Calculated properties

compound	symmetry	system	experiment	functional	remark	result
NiHI	P63/mmc	-0.75% uniaxial strain along [0001]	-	DFT-PBE	-	cell parameter a 4.408 Å; unit cell dimension c 6.409 Å; theoretical density 5.748 g/cc; avg. NN distance r_NN 1.916 Å; shortest bond length from H to its first coordination sphere 1.602 Å; longest center-to-vertex distance in the H coordination polyhedron 1.602 Å
CuAu-ordered In0.5Ga0.5Sb	P-4m2, tetragonal	-	-	vdW-DF2	-	cell volume per atom 37.1 Å^3/atom
PbSnNF	-	2D sheet, in-plane ε_xx = ε_yy = -2.4%	-	DFT-PBEsol	doubtful	E_vac − E_VBM 5.25 eV
Ca3PSb	Pmm2, orthorhombic	under biaxial strain of -1.5% in the (010) plane	-	DFT-PBEsol	doubtful: the gap is so narrow that the bands may be crossed or inverted	computed E_gap 0.13 eV
PbGdV2O5	P4/mmm	-	-	CHGNet 0.3.0 (machine-learned potential)	-	C11 126.2 GPa; C12 112.9 GPa; C13 92.67 GPa; C33 150.6 GPa; C44 -8.08 GPa
RuGa2	Fddd, orthorhombic	lattice parameters set to RuAl2 values	unstrained RuGa2 (Fddd): band gap = 0.36 eV (polycrystal, 95% dense, Arrhenius fit of resistivity above 500 K)	HSEsol	-	computed E_gap 0.48 eV
Pb2AlNbO6	P4/mmm, tetragonal	-	-	DFT-PBE	-	cell volume per atom 12.5 Å^3/atom
BaCaHfTiO6	F-43m, cubic	-	-	RPBE	-	computed E_gap 2.48 eV
cubic BaPbO3	Pm-3m	-	-	DFT-r2SCAN	-	electronic density of states near the Fermi level (within about 0.2 eV) 0.232 states/eV per atom
vulcanite CuTe	-	-	-	DFT (LDA)	-	bulk modulus 29 GPa
CoNiB	Ima2, orthorhombic	under biaxial strain of +0.8% in the (001) plane	-	DFT-PBEsol	-	cell volume per atom 8.5 Å^3/atom
WMoCuAl5	P4/mmm, tetragonal	-	-	revTPSS	doubtful	electronic density of states near the Fermi level (within about 0.2 eV) 0.123 states/eV per atom
ζ-Mn2N	Pbcn	-1.2% uniaxial strain along [001]	unstrained Mn2N (orthorhombic, Pbcn): ordered moment = 1.6 μB (for Mn, 120 K)	DFT-PBEsol	-	electronic density of states near the Fermi level (within about 0.4 eV) 0.807 states/eV per atom; spin polarisation of the electronic states near the Fermi level 5.77 %; largest on-site spin moment 2.025 Bohr magnetons
InGa2PBi2	I-4m2, tetragonal	under biaxial strain of +3% in the (001) plane	-	PET-OMAD-S (machine-learned potential)	-	strain energy E_s 8.173 meV per atom; mean in-plane stress (negative in compression) 1.470 GPa
ordered W0.75Mo0.25	Pm-3n, cubic	-	-	DFT-PBE	-	cell volume per atom 16.1 Å^3/atom
ordered InTe0.6S0.4	I4/mmm, tetragonal	under uniaxial strain of -1.5% in the [100] direction	-	DFT-PBEsol	-	computed E_gap 0.00 eV
Cs2KInI6	Fm-3m, cubic	-	-	GLLB-SC	-	electron effective mass m* 0.41 m₀
Zr2TiSnS8	C2/m, monoclinic	under biaxial strain of +0.8% in the (100) plane	-	DFT (LDA)	-	strain energy E_s 0.599 meV per atom; mean in-plane stress (negative in compression) 0.563 GPa
RuIr3O8	R-3, rhombohedral	under biaxial strain of +2% in the (11-20) plane	-	DFT-PBE	doubtful	electronic density of states near the Fermi level (within about 0.4 eV) 0.622 states/eV per atom
ordered K0.5Na1.5Ga3	I4mm, tetragonal	under biaxial strain of +1.5% in the (001) plane	-	DFT (LDA)	doubtful: the k-mesh, or the interpolation on it, may be too coarse	electronic density of states near the Fermi level (within about 0.2 eV) 0.075 states/eV per atom
MgZnBi4O12	Pm, monoclinic	under biaxial strain of -0.8% in the (001) plane	-	DFT-PBEsol	-	cell volume per atom 13.2 Å^3/atom
IrCo2Pt	I-4m2	-0.5% biaxial strain in the (100) plane	-	DFT-PBEsol	-	computed E_gap 0.00 eV
ordered Sc0.5Ga0.5N	Imma, orthorhombic	-	-	DFT-PBE	doubtful: it includes the strain energy of another functional's geometry	E_form -0.95 eV atom⁻¹
ordered Ga0.5Al0.5Sb	P-4m2, tetragonal	-	-	WC	-	computed E_gap 0.43 eV
SrHfNi2Sb2	R3m, rhombohedral	-	-	SevenNet-0 (machine-learned potential)	-	E_form -0.69 eV atom⁻¹
NaH	Fm-3m	+1% biaxial strain in the (001) plane	unstrained NaH (Fm-3m): volume = 14.53 Å³/atom (diffraction)	DFT (LDA)	-	cell volume per atom 12.9 Å^3/atom
Rb2CuSbBr6	P-3m1	-	-	DFT-PBEsol	-	cell volume per atom 31.2 Å^3/atom
Cd2SeTe	R3m	-	-	PBE+D3(BJ)	-	E_form -0.51 eV atom⁻¹
LiCu2P2	I4/mmm, tetragonal	under uniaxial strain of +1.2% in the [001] direction	unstrained LiCu2P2 (I4/mmm): volume = 14.43 Å³/atom (diffraction)	DFT-PBE	-	cell volume per atom 14.5 Å^3/atom
TaNbSb2O10	Pm	-	-	DFT-PBE	-	theoretical density 5.679 g/cc; avg. NN distance r_NN 1.935 Å; cell parameter a 3.879 Å; cell length b 3.921 Å; unit cell dimension c 13.03 Å; lattice angle β of the conventional cell 90.13 deg
L10 TiGa	P4/mmm	+1.2% biaxial strain in the (001) plane	-	DFT-r2SCAN	-	lowest optical phonon frequency at Γ (imaginary shown as negative) 199.8 1/cm
AuCuSn2	P-3m1, trigonal	under uniaxial strain of -1.5% in the [0001] direction	-	DFT-PBEsol	-	electronic density of states near the Fermi level (within about 0.2 eV) 0.317 states/eV per atom; mean Fermi speed 11.44 10⁵ m/s; uniaxial tensile stress (negative in compression) -2.358 GPa